Computed values

Within PBE, Na2H2OS (Pm) is found to have a volumetric mass density of 1.745 g/cm^3, an average nearest-neighbor distance ⟨d_NN⟩ of 1.552 angstrom, an a of 3.849 angstrom, a unit cell dimension b of 4.092 angstrom, a cell length c of 5.875 angstrom and a β (conventional cell) of 98.96 deg.
Ba2CrSn2O8 (P4bm) was studied in r²SCAN, where its maximum site-projected spin moment equals 1.980 Bohr magnetons.
A freestanding sheet of W2MoS4Se2 was studied in HSE03, where its calculated smallest direct gap equals 2.186 eV.
FePS3 (C2/m) was studied in rev-vdW-DF2 (remark: not the ground state), where its atomic volume equals 19 Å^3/atom. In experiments on FePS3 (C2/m), the volume is 19.73 Å³/atom (diffraction).
HfWO4 (P4/mmm) was studied in PBEsol, where its volumetric mass density equals 11.59 g/cm^3, its average nearest-neighbor distance ⟨d_NN⟩ equals 2.132 angstrom, its a equals 3.542 angstrom, its cell length c equals 4.869 angstrom and its ⟨d⟩ from the W site to its 4 NNs equals 2.123 angstrom.
Within r²SCAN, delafossite CuTaN2 (uniaxially strained by -3% along [1-100]) is found to have a directionally averaged hole effective mass (harmonic mean) of 0.342 m_e, a strain energy per atom of 12.68 meV atom⁻¹ and a uniaxial stress (tension positive) of -10.74 GPa.
Within MACE-MPA-0 (machine-learned potential), Pt2Si (P-62m) (-4.5% biaxial strain in the (0001) plane) is found to have an atomic volume of 15 Å^3/atom. In experiments on unstrained Pt2Si (I4/mmm), the volume is 15.49 Å³/atom (diffraction).
Within PBEsol, CoNi3Si8 (Pmmm) (at a pressure of 5 GPa) is found to have an a of 3.760 angstrom, a unit cell dimension b of 5.280 angstrom, a cell length c of 7.519 angstrom, a volumetric mass density of 5.114 g/cm^3, an average nearest-neighbor distance ⟨d_NN⟩ of 2.283 angstrom and a min. Co–1NN distance of 2.272 angstrom.
Within PBE, zincblende GaSb ((001) plane strained biaxially by +1%) is found to have an atomic volume of 31 Å^3/atom.
SnGe (P-3m1) was studied in PBEsol, where its second-order elastic constant C13 equals 30.92 GPa, its second-order elastic constant C33 equals 103.0 GPa, its second-order elastic constant C44 equals 21.23 GPa, its Poisson's ratio from the Hill-averaged bulk and shear moduli equals 0.312, its empirical Vickers hardness estimate equals 3.186 GPa and its longitudinal sound velocity v_l (polycrystalline) equals 3.731 km/s.
Within PBE, Hg2SeTe (R-3m) is found to have an atomic volume of 27 Å^3/atom.
TiTaCo6 (P4/mmm) (uniaxially strained by +1% along [100]) was studied in PBEsol, where its electronic density of states near the Fermi level (within about 0.2 eV) equals 1.141 states/eV per atom, its strain energy per atom equals 0.864 meV atom⁻¹ and its uniaxial stress (tension positive) equals 2.379 GPa.
Ni3Cd3S4 (Pm) was studied in r²SCAN (remark: doubtful), where its electronic density of states near the Fermi level (within about 0.2 eV) equals 0.228 states/eV per atom.
YMg2 Laves phase was studied in LAK (remark: doubtful: it includes the strain energy of another functional's geometry), where its E_f equals -0.1 eV/atom. When it is measured, the formation enthalpy is -36.01 kJ/mol (calorimetry).
alpha-CoSO4 (AFM, alternating (001) planes) was studied in PBEsol, where its net magnetization equals 0.0 μB per atom.
Co4HfZrSi4 (C2/m) was studied in PBEsol, where its min. Co–1NN distance equals 2.220 angstrom and its maximum first-shell Co–neighbour separation r_max equals 2.228 angstrom.